First-principles data

We ran DFT (r2SCAN) on v$_{Co}^{0}$ in SrCo$_2$As$_2$ (I4/mmm) (pure-element reservoirs, 25-atom supercell) (remark: doubtful: it includes the strain energy of another functional's geometry) and found that its energy of formation is 0.4 eV.
We ran DFT-PBEsol on Sn$_{Bi}$ (site 1 of 2) in parkerite-type Rh$_3$Bi$_2$S$_2$ (25% Sn substitution) and found that its average DOS within approximately ±0.4 eV of the Fermi level is 0.510 states/eV per atom.
We ran DFT (r2SCAN) on ZrTiC$_2$(11-20) surface (R-3m) (film 8.0 angstroms in thickness) and found that its E$_{vac}$ − E$_F$ is 3.7 eV.
When AuCu3Sn4 (C2/m) is calculated with DFT-PBEsol, the minimum interatomic distance is 2.493 Å.
Measurements on Sn3N4 (Fd-3m) find an ionisation energy of 5.9 eV (film). We ran DFT (r2SCAN) on beta-tin nitride(0001) surface (film 6.9 angstroms in thickness) and found that its E$_{vac}$ − E$_{VBM}$ is 6.1 eV.
When a two-dimensional (2D) nanosheet of MoReSe$_3$S is calculated with DFT-PBE, the formation energy is -0.4 eV/atom.
We ran MACE-MPA-0+D3(BJ) (machine-learned potential) on a sheet of ZrTi3Se8 (remark: doubtful: the cell and its end members may not have kept one structure) and found that its enthalpy of mixing from the two-dimensional end members TiSe$_2$ and ZrSe$_2$ of the same structure type is 13.09 meV atom⁻¹.
When the (010) surface of Zn2SSe (Cm) (5.8 Å film) is calculated with DFT-PBEsol, the E$_{vac}$ − E$_{CBM}$ is 3.5 eV.
When v$_{Cu}^{0}$ in Ba$_2$LaCu$_2$TlO$_7$ (Pmm2) (pure-element reservoirs, 26-atom supercell) is calculated with DFT-PBE (remark: doubtful: it includes the strain energy of another functional's geometry), the energy of formation is 1.5 eV.
We ran DFT-PBEsol on Ga$_2$NP(11-20) surface (P3m1) (film 3.5 angstroms in thickness) and found that its E$_{vac}$ − E$_{VBM}$ is 5.5 eV.
When a sheet of α-HgI2 (P42/nmc) (1 layer) is calculated with r2SCAN+D4, the E$_{vac}$ − E$_{CBM}$ is 4.2 eV.
We ran DFT-PBEsol on scheelite hafnium germanate(001) surface (film 5.3 angstroms in thickness) (remark: doubtful: it includes the strain energy of another functional's geometry) and found that its surface energy σ is 1.3 J m-2.
We ran DFT-PBE on GaAlP$_2$(11-20) surface (R3m) (film 5.8 angstroms in thickness) and found that its average nearest-neighbour interatomic distance is 2.357 Å, its height difference between the highest and lowest nuclei in the film is 4.305 Å and its minimum interatomic distance is 2.338 Å.
Measurements on LaS (Fm-3m) find a band gap of 0 eV (a metal, no gap). We ran DFT-PBE on LaS (I4/mmm) and found that its calculated energy gap is 0.0 eV.
We ran DFT-PBE on GeCSi$_4$ (C222$_1$) (remark: doubtful: it includes the strain energy of another functional's geometry) and found that its formation energy is 0.1 eV/atom.
When CuAl$_3$(010) surface (C2/m) (film 6.9 angstroms in thickness) is calculated with DFT (r2SCAN), the E$_{vac}$ − E$_F$ is 4.3 eV.